DFT results

| Formula | Symmetry | System | Method | Remark | Calculated band gap [eV] | experiment |
|---|---|---|---|---|---|---|
| triclinic AlGaMgSe3Te | #1 | - | HSE06 | - | 2.8 | - |
| Ti2VB6 | P6/mmm | - | HSE06 | - | 0.0 | - |
| cubic GaCoFeTi | #216 | in the unit cell of TiFeCoAl | LDA | - | 0.0 | - |
| tetragonal copper thiogallate | #115 | in the unit cell of CuGaSe2 | B3PW91 | - | 1.4 | unstrained CuGaS2 (chalcopyrite, I-42d): band gap 2.43 eV (300 K) |
| trigonal AlInSb2 | #156 | - | HSE06 | - | 1.1 | - |
| ScIn2GaO6 | P-6m2 | - | CAM-B3LYP | - | 6.6 | - |
| Ti3Mo3Ge2Si | P-62m | +2% uniaxial strain along [0001], other dimensions held | PBEsol | - | 0.0 | - |
| cooperite (platinous sulfide) | - | (100) biaxial strain, ε = -3% | MS-PBEl | - | 0.6 | unstrained PtS (P42/mmc): band gap 1.4 eV (powder, diffuse reflectance) |
| tetragonal InHCl | #139 | at 4 gigapascals | HSE06 | - | 3.0 | - |
| Heusler SnCo2Mn | - | [110] axis strained uniaxially by +1.5% | r2SCAN+rVV10 | - | 0.0 | - |
| monoclinic RbKSiF2Cl4 | #8 | - | WC | - | 4.4 | - |
| FrTl2NbSe4 | I-42m | - | HSE06 | - | 2.9 | - |
| MgLa2Hg3 | P4/mmm | - | HSEsol | - | 0.0 | - |
| tetragonal PtSr3O4 | #139 | - | r2SCAN | doubtful: two programs disagree under PBEsol | 2.4 | - |
| monoclinic ZnGePSb | #9 | - | CAM-B3LYP | - | 3.5 | - |
| trigonal SnNaKF6 | #149 | - | r2SCAN | - | 6.5 | - |